Calculated properties

Ni<sub>2</sub>CuAl<sub>4</sub>(010) surface (Amm2, no. 38), slab thickness = 5.5 Å | r2SCAN (remark: doubtful: the cells may differ in a second way, such as a distortion that only some of them made, so their differences needn't come from the stated change) | surface energy per unit area 1.83 J m⁻²
ZrTiSe<sub>4</sub> (P2/m, no. 10), Ag<sub>Zr</sub>, 1-in-4 replacement | rVV10 | density of states within about 0.4 eV of the Fermi energy 0.365 states/eV per atom
Y2PdCu3Ga4 (C222), Zn substituting for Ga (site 3 of 3), 1 in 12 | r2SCAN | density of states within about 0.4 eV of the Fermi energy 0.463 states/eV per atom
InAl<sub>4</sub>P<sub>4</sub>As (R3m, no. 160), Vac<sub>In</sub><sup>0</sup>, 40 atoms per supercell | r2SCAN (remark: doubtful: the moment doesn't fit the electron count, so bands are partly filled on this k-mesh) | net spin magnetic moment per cell 1.173 Bohr magnetons | largest local magnetic moment (spin contribution) 0.447 Bohr magnetons
Ti<sub>5</sub>VRh<sub>6</sub>(001) surface (Immm, no. 71), slab thickness = 6.0 Å | r2SCAN | density of states within about 0.2 eV of the Fermi energy 0.827 states/eV per atom
MgGa2SnO6 (R3), neutral Mg vacancy, 40-atom cell | SOGGA | net spin magnetic moment per cell 2 Bohr magnetons | largest local magnetic moment (spin contribution) 0.286 Bohr magnetons
Hf3TaS7Se (P3m1), neutral S vacancy (site 4 of 7), 36-atom cell | HSE06+D3(BJ) | density of states within about 0.4 eV of the Fermi energy 0.164 states/eV per atom
HfZrGe<sub>2</sub>(010) surface (Pmc2<sub>1</sub>, no. 26), slab thickness = 10.7 Å | PBEsol | surface energy per unit area 2.31 J m⁻²
In5PAs2Sb2 (I-4m2), (100) surface, 8.8 Å film | LDA (remark: doubtful: it includes the strain energy of another functional's geometry) | surface energy per unit area 0.59 J m⁻²
Ag2Sn3Se8 (C2/m), (100) surface, 12.5 Å film | LDA (remark: doubtful: it includes the strain energy of another functional's geometry) | surface energy per unit area 0.05 J m⁻²
PrC3O6H3 (R3m), neutral F interstitial defect (F_i), 26-atom cell | PBEsol | max. displacement of host atoms 1.392 Å
Rh2NiGa3 (P4/mmm), Sn substituting for Ga (14-fold site), 1 in 12 | LDA | density of states within about 0.4 eV of the Fermi energy 0.464 states/eV per atom
Nb4W3Mo4, (110) film, about 9 Å thick (on the ordered crystal's own axes), with Co for the outermost W | HSE06 | density of states within about 0.2 eV of the Fermi energy 0.568 states/eV per atom | electron spin polarization in an energy window around E<sub>F</sub> -0.24 % | largest local magnetic moment (spin contribution) 1.952 Bohr magnetons
M-YTaO<sub>4</sub> (C2/c, no. 15) | PBEsol | theoretical band gap 4.03 eV [expt.: optical gap = 5.0 eV (single crystal, absorption edge from Tauc plots of polarized transmittance)]
Ca2Ir2GaAl (C2/c) | r2SCAN+D3(BJ)+SOC | density of states within about 0.4 eV of the Fermi energy 0.385 states/eV per atom
FeCo<sub>4</sub>Ni<sub>3</sub>(11-20) surface (R3m, no. 160), slab thickness = 3.7 Å | r2SCAN | work function 4.21 eV
V<sub>3</sub>WAl<sub>2</sub>C<sub>2</sub> (P3m1, no. 156), W<sub>Al</sub><sup>0</sup> (next to 6 Al and 6 V), 32 atoms per supercell | PBEsol | density of states within about 0.4 eV of the Fermi energy 0.569 states/eV per atom
orthorhombic ZnGeN<sub>2</sub>, W<sub>Zn</sub>, 1-in-8 replacement | optB88-vdW (remark: doubtful: the moment doesn't fit the electron count, so bands are partly filled on this k-mesh) | net spin magnetic moment per cell 0.874 Bohr magnetons | largest local magnetic moment (spin contribution) 0.618 Bohr magnetons
TiVO<sub>4</sub> (C222<sub>1</sub>, no. 20) | r2SCAN | lattice parameter a 5.285 Å | lattice constant b 9.579 Å | lattice parameter c 5.289 Å | density ρ 4.038 g/cm³ | ⟨d<sub>NN</sub>⟩ 1.864 Å | minimum interatomic distance 1.861 Å
LaVO<sub>3</sub>, (100) film, ≈8-Å-thick layer | r2SCAN (remark: not the ground state) | net magnetic moment μ 0.40 μ_B/atom
Ta<sub>2</sub>Pt (I4/mcm, no. 140) | mBEEF | volume per atom 17.0 Å^3/atom
Pb2HfTiO6 (Cm), neutral O vacancy (site 4 of 4), 30-atom cell, from the pure elements | PBEsol | E<sub>form</sub> 5.09 eV
Hf<sub>2</sub>Zr<sub>2</sub>C<sub>3</sub> (P-1, no. 2), Vac<sub>Zr</sub><sup>0</sup>, 28-atom supercell, elemental reference states | PBEsol | E<sub>form</sub> 5.93 eV
ZrCo<sub>4</sub>P<sub>2</sub> (P4<sub>2</sub>/mnm, no. 136) | r2SCAN (remark: doubtful) | c<sub>44</sub> 113.0 GPa | Poisson's ratio (Voigt–Reuss–Hill average) 0.268 | aggregate compressional wave velocity V<sub>P</sub> 6.244 km/s | transverse sound velocity v<sub>t</sub> of the polycrystalline aggregate 3.515 km/s | elastic-constant Debye temperature T<sub>D</sub> 508.1 K